Simulation summary

Task: estimate the PBEsol result for Al$_2$SbAsS$_6$Se$_2$ (P1).
Answer: heat of formation -0.38 eV/atom

Q: What does MACE-MPA-0 (machine-learned potential) give for Ni$_2$Pd$_2$Au$_3$In$_2$ (P1) (P1-ordered)?
A: The heat of formation is -0.19 eV/atom.

Q: What does HSE06 give for Cu$_3$AsTe$_4$ (Pm) (remark: doubtful: it includes the strain energy of another functional's geometry)?
A: The heat of formation is -0.04 eV/atom.

Task: estimate the HSE06 result for V$_3$Rh$_2$ (C2/c).
Answer: heat of formation -0.32 eV/atom

Q: What does PBEsol give for silver aluminum telluride (Pna2$_1$)?
A: The heat of formation is -0.29 eV/atom.

Q: What does PBEsol give for Bi2GeTe4 (I-4m2)?
A: The heat of formation is -0.05 eV/atom.
Measurements on Bi2GeTe4 (R-3m) find a formation enthalpy of -149.8 kJ/mol (powder, 298 K, EMF of concentration cells).

Q: What does SevenNet-0 (machine-learned potential) give for Pt2Ag (Cmmm)?
A: The heat of formation is 0.05 eV/atom.

Task: estimate the HSE06 result for AuCu$_2$Hg (I-4m2).
Answer: heat of formation -0.01 eV/atom

Q: What does r2SCAN give for Ti$_6$MnCo (I4/mmm)?
A: The heat of formation is -0.09 eV/atom.

Q: What does PBEsol give for Ni$_2$Pd$_8$Ga (C2/m)?
A: The heat of formation is -0.15 eV/atom.

Q: What does vdW-DF-cx give for TaTi$_5$Fe$_2$ (P-4m2) (remark: doubtful: it includes the strain energy of another functional's geometry)?
A: The heat of formation is -0.08 eV/atom.

Task: estimate the r2SCAN result for NiAgSn$_8$ (C222).
Answer: heat of formation 0.07 eV/atom

Task: estimate the HSE06 result for La$_2$FeCdO$_6$ (R-3) (remark: doubtful: it includes the strain energy of another functional's geometry).
Answer: heat of formation -2.37 eV/atom

Q: What does PBEsol give for CuGa$_2$PS$_2$ (I-4m2)?
A: The heat of formation is -0.53 eV/atom.

Task: estimate the r2SCAN result for Ti$_3$Ru (Pm-3n).
Answer: heat of formation -0.28 eV/atom

Q: What does TM give for Pd$_6$BBi$_2$ (Fm-3m)?
A: The heat of formation is -0.28 eV/atom.